Calculated properties

* AlVZnO4 (Imma): DFT (r2SCAN) lattice constant a 5.722 Å, b-axis length 5.822 Å, lattice parameter c 8.433 Å
* Pt9Y2Sb (P4/mmm): DFT (r2SCAN) lattice constant a 4.083 Å, lattice parameter c 12.22 Å
* Co4Ir3 (R3m), Ru-on-Co substitution (Ru_{Co}) (site 3 of 4), 6.25% Ru-doped: DFT (PBEsol) lattice constant a 2.624 Å, lattice parameter c 43.48 Å, mean distance between the dopant and its 12 nearest neighbours 2.594 Å, relative change in volume per atom 0.638 %
* Pd2PtMg (P4/mmm), Zn-on-Pd substitution (Zn_{Pd}), 1 of 16 replaced: DFT (r2SCAN) lattice constant a 3.929 Å, lattice parameter c 3.920 Å, mean distance between the dopant and its 12 nearest neighbours 2.755 Å, relative change in volume per atom -0.342 %
* delafossite AgAlO2 (R-3m), Cr substituting for Al, 1 in 16: DFT (r2SCAN) lattice constant a 2.887 Å, lattice parameter c 18.40 Å, mean distance between the dopant and its 6 nearest neighbours 1.982 Å, relative change in volume per atom 0.528 %
* NiPdPt2Fe6 (P4mm): DFT (r2SCAN) lattice constant a 2.724 Å, lattice parameter c 17.56 Å
* ZnTe (F-43m), V substituting for Zn, 12.5% V: DFT (r2SCAN) lattice constant a 6.138 Å, mean distance between the dopant and its 4 nearest neighbours 2.683 Å, relative change in volume per atom 1.217 %
* monoclinic fergusonite NbLuO4: DFT (r2SCAN) lattice constant a 7.010 Å, b-axis length 10.83 Å, lattice parameter c 5.054 Å [experiment: a = 6.981, b = 10.827, c = 5.041 Å (single crystal, single-crystal X-ray diffraction, on the paper's own axes)]
* PdBaP (P213), B-on-P substitution (B_{P}), 1 of 16 replaced: DFT (r2SCAN) lattice constant a 6.581 Å, mean distance between the dopant and its 3 nearest neighbours 2.091 Å, relative change in volume per atom -0.877 %
* TiO2-II (Pbcn), H-on-O substitution (H_{O}), 1 of 32 replaced: DFT (r2SCAN) lattice constant a 4.549 Å, b-axis length 5.511 Å, lattice parameter c 4.908 Å, mean distance between the dopant and its 3 nearest neighbours 2.094 Å, relative change in volume per atom 0.320 %
* Zn5Se3Te2 (R3m): hybrid DFT (HSE06) lattice constant a 4.162 Å, lattice parameter c 50.90 Å, ρ 5.343 g/cm3, average distance from each atom to its closest neighbor 2.514 Å, shortest interatomic distance d_min 2.462 Å
* K2NiF4-type ZrBa2O4, Sr-on-Ba substitution (Sr_{Ba}), 1 of 10 replaced: DFT (r2SCAN) lattice constant a 4.188 Å, lattice parameter c 13.41 Å, mean distance between the dopant and its 9 nearest neighbours 2.828 Å, relative change in volume per atom -0.875 %